Computed values

With r²SCAN, we obtain for AlB2-type TaB2 (space group P6/mmm) a cell volume per atom of 9 Å^3/atom. As measured, it has a volume of 8.90 Å³/atom (diffraction).

Calculations on MgZnTe2 (space group R3m) with LDA yield a cell volume per atom of 30 Å^3/atom.

With PET-OMAD-S (machine-learned potential), we obtain for In4As3N (space group P-43m) a cell volume per atom of 25 Å^3/atom.

Calculations on ordered HgTe₀.₇₅Se₀.₂₅ (space group P4̄3m) with PBEsol yield a cell volume per atom of 33 Å^3/atom.

Calculations on titanium dichloride (space group Fm3̄m) with LDA yield a cell volume per atom of 18 Å^3/atom.

With PET-OMAD-S (machine-learned potential), we obtain for CsCl-type IrGa a cell volume per atom of 14 Å^3/atom. Experiment gives it a volume of 13.55 Å³/atom (diffraction).

Calculations on Nowotny–Juza lithium zinc nitride (at 15 GPa) with r²SCAN yield a cell volume per atom of 9 Å^3/atom. Measurements on LiZnN (F-43m) at ambient pressure find a volume of 9.67 Å³/atom (diffraction).

With PBE, we obtain for cadmium selenide (space group Cmc2₁) a cell volume per atom of 30 Å^3/atom. Measurements on CdSe (P63mc) find a volume of 28.05 Å³/atom (diffraction).

With PBE, we obtain for cubic perovskite potassium magnesium fluoride a cell volume per atom of 14 Å^3/atom. Measurements on it find a volume of 12.67 Å³/atom (diffraction).

With revPBE, we obtain for WC-type niobium nitride (space group P6̄m2) (-1% biaxial strain in the (11-20) plane) a cell volume per atom of 11 Å^3/atom. In the lab, unstrained NbN (P-6m2) shows a volume of 10.44 Å³/atom (diffraction).

Calculations on CaF2 (space group Fm-3m) (-1.5% biaxial strain in the (001) plane) with PBE yield a cell volume per atom of 14 Å^3/atom. As measured, unstrained CaF2 (Fm-3m) has a volume of 13.59 Å³/atom (diffraction).

With PBEsol, we obtain for alpha-hafnium (at 4.5 GPa) a cell volume per atom of 21 Å^3/atom. Measurements on Hf (P63/mmc) at ambient pressure find a volume of 22.35 Å³/atom (diffraction).

Calculations on wurtzite indium nitride (+3% biaxial strain in the (0001) plane) with PET-OMAD-S (machine-learned potential) yield a cell volume per atom of 16 Å^3/atom. When unstrained InN (P63mc) is measured, the volume is 15.39 Å³/atom (diffraction).

Calculations on NaAg₂Sb (space group Fm3̄m) with PBEsol yield a cell volume per atom of 20 Å^3/atom.

Calculations on TiWRuC (space group P6̄m2) with PET-MAD-S 1.6 (machine-learned potential) yield a cell volume per atom of 13 Å^3/atom.

Calculations on In₂AlN₃ (space group P3̄m1) with PBE yield a cell volume per atom of 11 Å^3/atom.

With MACE-MPA-0 (machine-learned potential), we obtain for VPdSi (space group P4/nmm) a cell volume per atom of 14 Å^3/atom.

Calculations on GeSiC2 (space group R3m) (+2% biaxial strain in the (0001) plane) with PBEsol yield a cell volume per atom of 12 Å^3/atom.

Calculations on rutile zinc fluoride (space group P4₂/mnm) (at 8 GPa) with PBEsol yield a cell volume per atom of 11 Å^3/atom. When ZnF2 (P42/mnm) at ambient pressure is measured, the volume is 11.55 Å³/atom (diffraction).

Calculations on GaBP₂ (space group P4̄m2) with PBEsol yield a cell volume per atom of 15 Å^3/atom.

Calculations on Li3Ca (space group Pm-3m) with PET-OMAD-S (machine-learned potential) yield a cell volume per atom of 26 Å^3/atom.

Calculations on Nb₃Au (space group Pm3̄n) with SevenNet-l3i5 (machine-learned potential) yield a cell volume per atom of 18 Å^3/atom. Experiment gives Nb3Au (Pm-3n) a volume of 17.66 Å³/atom (diffraction).

Calculations on zincblende aluminum phosphide with LDA yield a cell volume per atom of 20 Å^3/atom.

Calculations on sodium (space group Im3̄m) (at 4 GPa) with revTPSS yield a cell volume per atom of 27 Å^3/atom. In experiments on Na (Im-3m) at ambient pressure, the volume is 37.71 Å³/atom (5 K, diffraction).

Calculations on fcc Ca (space group Fm-3m) (at 3 GPa) with MEAM (force field) yield a cell volume per atom of 38 Å^3/atom. In experiments on Ca (Fm-3m) at ambient pressure, the volume is 43.63 Å³/atom (299 K, diffraction).

With PBEsol, we obtain for ordered Al₀.₂₅In₀.₇₅P (space group P4̄3m) a cell volume per atom of 24 Å^3/atom.

Calculations on AgGa (space group P6̄m2) with PET-MAD-S 1.6 (machine-learned potential) yield a cell volume per atom of 17 Å^3/atom. Measurements on AgGa (Pm-3m) find a volume of 15.94 Å³/atom (diffraction).

With r²SCAN, we obtain for L12 trinickel silicide a cell volume per atom of 10 Å^3/atom.

With PET-MAD-S 1.6 (machine-learned potential), we obtain for Zr3Al (space group Pm-3m) (at 8 GPa) a cell volume per atom of 19 Å^3/atom. Measurements on Zr3Al (Pm-3m) at ambient pressure find a volume of 21.18 Å³/atom (diffraction).

Calculations on CsCl-type cesium iodide with r2SCAN+D3(BJ) yield a cell volume per atom of 48 Å^3/atom. In experiments on it, the volume is 47.62 Å³/atom (diffraction).

With PBEsol, we obtain for zinc-blende BP (space group F-43m) (at 20 GPa) a cell volume per atom of 10 Å^3/atom. In experiments on BP (F-43m) at ambient pressure, the volume is 11.77 Å³/atom (diffraction).

Calculations on rocksalt lanthanum monosulfide (space group Fm3̄m) with MACE-MPA-0 (machine-learned potential) yield a cell volume per atom of 25 Å^3/atom. Experimentally, LaS (Fm-3m) has a volume of 24.24 Å³/atom (diffraction).